DFT results

formula & space group & system & theory & remark & theoretical minimum direct band gap [eV] & measured \\
\hline
BaGa$_{2}$As$_{2}$ & #14 & (010) facet, thickness t = 14.8 Å & HSE06@PBE & - & 1.478 & - \\
GaAlN$_{2}$ & #160 & - & PBE0@PBE & - & 4.670 & - \\
theta-Al$_{2}$O$_{3}$ & - & (100) facet, thickness t = 17.3 Å & HSE06@PBE & - & 6.336 & bulk Al2O3 (α, R-3c): band gap 8.8 eV (direct) \\
ZrNF & #216 & (110) facet, thickness t = 5.5 Å & HSE06 & - & 3.804 & - \\
MoSSe & #164 & 2D sheet, 2 ML & GLLB-SC & - & 1.227 & - \\
CdInAlO$_{4}$ & #160 & (11$\bar{2}$0) facet, thickness t = 8.4 Å & HSE06 & - & 2.541 & - \\
LiAg3Cl4 & C2/m & (100) surface, 19.1 Å film & PBE & - & 1.621 & - \\
BiSbSe$_{3}$ & #8 & - & HSE06@PBE & doubtful: the step to a band edge, which was taken from another method's bands, may not hold here & 0.606 & - \\
In$_{2}$GaAlAs$_{4}$ & #8 & (010) facet, thickness t = 8.3 Å & HSE06@PBE & - & 1.775 & - \\
InAlS$_{3}$ & #161 & - & HSE06+D3(BJ) & - & 2.515 & - \\
Sn2SSe3 & Pc & - & rev-vdW-DF2 & - & 0.664 & - \\
Ga$_{5}$P$_{2}$As$_{3}$ & #44 & (100) facet, thickness t = 5.9 Å & HSE06@PBE & - & 1.216 & bulk GaAs0.6P0.4 (alloy, F-43m): band gap 1.91 eV (300 K) \\
zinc blende BP & #216 & (110) facet, thickness t = 9.5 Å & PBE & - & 1.496 & BP (F-43m): smallest direct gap 4.25 eV (film, photo- and electroreflectance) \\
Li3AlGa2S6 & C2 & sheet, 1 layer & r2SCAN+D3(BJ)-ATM & - & 3.261 & - \\
CsCl-type RbBr & #221 & - & PBE & - & 4.343 & RbBr (rocksalt, Fm-3m): band gap 7.4 eV \\
4H-GaSe & - & 2D sheet, 3 ML & PBE0@PBE & - & 2.612 & GaSe (P63mc): band gap 2.3 eV (film, 3 layers, 77 K, scanning tunnelling spectroscopy) \\
BaS & #194 & (11$\bar{2}$0) facet, thickness t = 10.9 Å & HSE06@PBE & - & 2.790 & bulk BaS (NaCl type, Fm-3m): smallest direct gap 3.94 eV (single crystal, 2 K, direct gap at X point) \\
quartz-type GeO$_{2}$ & - & (0001) facet, thickness t = 5.7 Å & PBEsol & - & 2.153 & bulk GeO2 (hexagonal, quartz type, P3121): band gap 6.6 eV \\
α-GeSe & - & 2D sheet, 1 layer thick & GLLB-SC & - & 1.897 & GeSe (Pnma): smallest direct gap 1.52 eV (nanostructure, 4 layers, diffuse reflectance) \\
GaAl$_{2}$NP$_{2}$ & #119 & - & HSE06@PBE & - & 1.148 & - \\
Pb$_{3}$HgSeTe$_{3}$ & #38 & (010) facet, thickness t = 18.2 Å & PBE & - & 0.768 & - \\
SnGe$_{2}$O$_{6}$ & #15 & - & HSE06@PBE & - & 4.296 & - \\
Ga$_{2}$TeSe & #8 & - & PBE0@PBE & - & 2.378 & GaTe0.5Se0.5 (alloy, monoclinic, C2/m): band gap 1.8 eV (nanostructure, photoluminescence) \\
Ga$_{3}$P$_{2}$As & #119 & (100) facet, thickness t = 5.8 Å & PBEsol & - & 0.738 & - \\
orthorhombic tridymite (SiO$_{2}$) & #20 & (110) facet, thickness t = 8.8 Å & HSE06@PBE & - & 4.428 & bulk SiO2 (P42/mnm): optical gap 8.75 eV (single crystal, 290 K, optical absorption threshold) \\
wurtzite GaAs & - & (10$\bar{1}$0) facet, thickness t = 13.8 Å & PBE0@PBE & - & 2.120 & bulk GaAs (F-43m): band gap 1.42 eV (296 K, photoluminescence peak) \\
AlVC$_{2}$ & #160 & (11$\bar{2}$0) facet, thickness t = 9.8 Å & PBE & - & 0.865 & - \\
C & #227 & (111) facet, slab thickness 8.2 Å, H-passivated & HSE06@PBE & - & 3.571 & bulk C (Fd-3m): smallest direct gap 7.3 eV (ultraviolet reflectance with Kramers-Kronig analysis) \\
GaAl5N6 & P31m & (10-10) surface, 9.4 Å film & LDA & - & 2.820 & - \\
BeCd$_{4}$Se$_{2}$Te$_{3}$ & #8 & - & PBEsol & - & 0.611 & - \\
ZrHfO$_{4}$ & #119 & (100) facet, thickness t = 8.0 Å & HSE06 & - & 5.898 & - \\
K$_{3}$GaP$_{2}$ & #15 & - & optB88-vdW & - & 1.327 & - \\